{"compound": "Pd4InSb12", "space_group": "Im-3", "method": "r2SCAN", "rigidity modulus [GPa]": 25, "elastic modulus (E) [GPa]": 67}
{"compound": "HgRh2SnSe4", "space_group": "No. 10", "method": "r2SCAN", "net magnetization [μB per atom]": 0.00}
{"compound": "LiHfIrSn", "space_group": "No. 216", "method": "r²SCAN with spin-orbit coupling", "r²SCAN spin-splitting energy ΔE at the VBM [meV]": 70, "αR (VBM, r2SCAN) [eV Å]": 0.37, "r²SCAN spin-splitting energy ΔE at the CBM [meV]": 223, "r2SCAN VBM valley splitting [meV]": 0.000}
{"compound": "CaAg2Ge2", "space_group": "No. 139", "method": "r2SCAN", "E_f [eV per atom]": -0.32}
{"compound": "zincblende magnesium telluride", "method": "HSEsol", "calculated band gap [eV]": 3.25, "expt.": "band gap = 3.67 eV (2 K)"}
{"compound": "NbPdP8", "space_group": "No. 2", "method": "r2SCAN", "mean atomic volume [A^3/atom]": 19.4}
{"compound": "SrFeO(BO3)", "space_group": "No. 174", "method": "r2SCAN", "volumetric mass density [g/cc]": 4.31, "energy above the convex hull of competing phases [meV per atom]": 22, "cohesive energy Ec [eV per atom]": 5.96}
{"compound": "MgFe2TiO6", "space_group": "No. 146", "method": "r²SCAN+U", "volumetric mass density [g/cc]": 4.56, "energy above the convex hull of competing phases [meV per atom]": 26}
{"compound": "MgMnO2", "space_group": "No. 12", "method": "r²SCAN+U", "largest local moment [Bohr magnetons]": 4.21, "net magnetization [T]": 0.00, "energy by which FM order is favored over the best competing order [meV per magnetic atom]": -54}
{"compound": "LaAcAg2Sb4", "space_group": "No. 8", "method": "r²SCAN+rVV10", "E_f [eV per atom]": -0.84}
{"compound": "La2RhAu", "space_group": "Amm2", "method": "r2SCAN", "E_f [eV per atom]": -0.84}
{"compound": "TiZn", "space_group": "P4/mmm", "method": "r²SCAN+rVV10", "bulk modulus B [GPa]": 120}